| crystal | symmetry | case | method | calculated minimum direct band gap [eV] | lab value |
|---|---|---|---|---|---|
| cubic LiI | - | -3% biaxial strain in the (001) plane | GLLB-SC | 7.308 | unstrained LiI (Fm-3m): band gap 5.9 eV |
| CdHgBr4 | C2/m | - | RPBE | 2.260 | - |
| ordered Cs2Zn0.5Hg0.5Cl4 | Pm | - | r²SCAN | 3.534 | - |
| GeSi5N8 | R-3m | -1% biaxial strain in the (0001) plane | RPBE | 2.638 | - |
| MgZn2Te3 | P3m1 | - | TASK | 2.781 | - |
| ordered Hf0.5Ti0.5O2 | I-4m2 | - | LDA | 2.487 | - |
| ordered Ta0.75Nb0.25N | C2 | - | r²SCAN | 0.931 | - |
| ScTaO4 | Cmc21 | +2% biaxial strain in the (001) plane | GGA-PBEsol | 3.127 | - |
| LiNbS3 | R-3 | +1.5% uniaxial strain along [1-100], other dimensions held | WC | 1.056 | - |
| Ta2O5 | Pmmn | - | HSE06+D3(BJ) | 4.524 | Ta2O5 (Amm2): band gap 4.0 eV (powder, diffuse reflectance) |
| Cs2FI | R-3m | - | GGA-PBEsol | 3.580 | - |
| BaZnF4 | R-3m | at 5 GPa | HSE06@PBE | 6.912 | - |
| ordered LiTa0.5Nb0.5S3 | R3 | +2% biaxial strain in the (0001) plane | HSE06@PBE | 1.905 | - |
| In6P5As | Cm | +2% uniaxial strain along [001], other dimensions held | GGA-PBEsol | 0.271 | - |
| Cs2TeCl6 | Fm-3m | on the lattice of Rb2TeCl6 | HSE06@PBE | 3.550 | - |
| pyrite-type CdS2 | Pa-3 | +2% uniaxial strain along [111] | LDA | 1.218 | - |
| zinc-blende ZnS | F-43m | - | LDA+U | 2.302 | band gap 3.54 eV (β, 300 K) |
| In3GaAl2N6 | P3m1 | +1.6% uniaxial strain along [11-20] | HSE06@PBE | 1.277 | - |
| ordered Cd0.5Zn0.5In2O4 | F-43m | -0.75% uniaxial strain along [001] | HSE06@PBE | 2.643 | - |
| ThO2 | Fm-3m | +2% biaxial strain in the (001) plane, other dimensions held | r2SCANh+SOC | 5.779 | unstrained ThO2 (Fm-3m): band gap 5.75 eV |
| Al4TeSeS2 | P3m1 | at 6 GPa | HSE06@PBE | 2.111 | - |
| ordered AlAs0.5Sb0.5 | F-43m | - | HSE06@PBE | 1.145 | - |
| ordered Sn0.75Si0.25O2 | C2/m | - | GGA-PBEsol | 1.385 | - |
| ScCuS2 | P3m1 | at 1.5 GPa | GW (G0W0@LDA) | 2.661 | ScCuS2 (P3m1) at ambient pressure: smallest direct gap 2.3 eV (optical absorption) |
| spinel Ge3N4 | - | - | r2SCAN0 | 4.493 | - |
| SiO2 | P6322 | at 2 GPa | HSE06@PBE | 7.415 | SiO2 (P42/mnm) at ambient pressure: optical gap 8.75 eV (single crystal, 290 K, optical absorption threshold) |
| zinc-blende GaSb | F-43m | +1% uniaxial strain along [111] | PBE0 | 0.879 | unstrained GaSb (zinc blende, F-43m): band gap 0.81 eV (0 K, low-temperature photoluminescence) |
| LaTaO4 | P-4m2 | - | GW (G0W0@PBE) | 3.635 | - |
| galena (PbS) | Fm-3m | - | HSE06@PBE | 0.857 | smallest direct gap 0.41 eV (rocksalt, 300 K) |
| rosiaite-type SrSb2O6 | - | - | HSE06@PBE | 5.032 | - |
| tetragonal SiS2 | I-42d | -1.5% biaxial strain in the (001) plane | PBE+D3(BJ) | 2.839 | - |
| InCl3 | - | 2D sheet | HSE06 | 5.514 | - |